Computed values

| Compound | Symmetry | System | Functional | Remark | Cell volume per atom [Å³/atom] | observed |
|---|---|---|---|---|---|---|
| Rb2WBr6 | Fm-3m | - | rev-vdW-DF2 | - | 31 | volume 32.06 Å³/atom (diffraction) |
| HfO5W | Pm, No. 6 | -2% biaxial strain in the (001) plane | PBEsol | - | 13 | - |
| L10 PdPt | P4/mmm, No. 123 | -1% biaxial strain in the (001) plane | EAM (force field) | - | 15 | - |
| SnPbZrNbO6 | Imm2 | - | PBEsol | - | 14 | - |
| HfO8Zr3 | R-3m, No. 166 | at 5 GPa | PBEsol | - | 11 | - |
| cubic strontium titanium oxide | Pm-3m, No. 221 | - | revTPSS | - | 12 | volume 11.91 Å³/atom (diffraction) |
| MgZn2O3 | Imm2 | -0.8% biaxial strain in the (001) plane | PBEsol | - | 12 | - |
| O5TiW | Pmn21, No. 31 | - | MACE-MPA-0 (machine-learned potential) | - | 14 | - |
| CN3Nb3Ti | P4/mmm, No. 123 | +2% biaxial strain in the (001) plane | PET-OMat-S (machine-learned potential) | - | 11 | - |
| HfSi8Ti7 | Pmmm, No. 47 | - | PBEsol | - | 15 | - |
| C2GaV | P3m1, No. 156 | -1.5% uniaxial strain along [0001] | PBE | - | 12 | - |
| Ba2O6ScTa | P4/mmm, No. 123 | -3.6% biaxial strain in the (001) plane | PET-OMat-S (machine-learned potential) | - | 14 | - |
| GeN4Si2 | P21/m, No. 11 | +1.6% uniaxial strain along [010] | GFN1-xTB (tight binding) | - | 12 | - |
| Al6Fe | Cmcm, No. 63 | - | PBEsol | - | 15 | - |
| B4Rh5 | P63/mmc, No. 194 | -0.5% uniaxial strain along [11-20] | PBEsol | - | 11 | unstrained B4Rh5 (P63/mmc): volume 10.72 Å³/atom (diffraction) |
| GeO4Sn | F-43m, No. 216 | - | LDA | - | 23 | - |
| Al9Nb3Ti4 | P4/mmm, No. 123 | - | PBEsol | - | 16 | - |
| HfN4TaW2 | Pmm2, No. 25 | Pmm2 order with 44% unlike pairs | LDA | - | 10 | - |
| zirconium titanate | P-4m2, No. 115 | - | PBEsol | - | 10 | - |
| Mo3S8Ta | P-6m2, No. 187 | +3% biaxial strain in the (0001) plane | GFN1-xTB (tight binding) | doubtful: it relaxed to a cell whose proportions differ from the given one's by over 8% | 19 | - |
| MnP-type platinum monosilicide | - | - | MACE-MPA-0 (machine-learned potential) | - | 15 | volume 14.95 Å³/atom (diffraction) |
| InVSi2S2 | P4mm | - | SevenNet-l3i5 (machine-learned potential) | doubtful: it relaxed to a cell whose proportions differ from the given one's by over 8% | 17 | - |
| elemental silicon-III | - | - | PET-OMAD-S (machine-learned potential) | - | 18 | volume 18.26 Å³/atom (diffraction) |
| LiGeTaO5 | C2/c | +1.2% uniaxial strain along [010] | PET-OMat-S (machine-learned potential) | - | 13 | unstrained LiGeTaO5 (C2/c): volume 12.53 Å³/atom (293 K, diffraction) |